Crystal  Space group  Case  Theory  Calculated largest energy gap near the Fermi level [eV]  Calculated HOMO-LUMO gap [eV]  measured
tetragonal GeS<sub>2</sub>  I-42d, No. 122  neutral V<sub>Ge</sub> center, supercell of 24 atoms  DFT (PBE)  1.645  1.645  undoped GeS2 (amorphous): optical gap = 3.15 eV
SiC  P63mc  B substituting for C (site 1 of 2), under +4.5% of biaxial strain in the (0001) plane, 6.25% B  revPBE  1.658  0.000  undoped SiC (4H polytype, P63mc): band gap = 3.26 eV
rhombohedral InAlPSb  R3m, No. 160  Ge<sub>Sb</sub> center, substituted fraction x = 1/7  DFT (r2SCAN)  0.525  0.000  -
rhombohedral InGaO<sub>3</sub>  R-3, No. 148  -  HSE06@PBE  3.021  3.021  InGaO3 (β-Ga2O3 type, C2/m): band gap = 3.3 eV (approximate)